Computed values

| crystal | space group | system | method | work function Φ [eV] | measured |
|---|---|---|---|---|---|
| vanadium(IV) selenide (VSe2) | P-3m1 | two-dimensional crystal, 1-layer-thick film | optB88-vdW | 5.23 | VSe2 (P-3m1): work function 5 eV (film, 1 layer, 300 K, synchrotron photoemission) |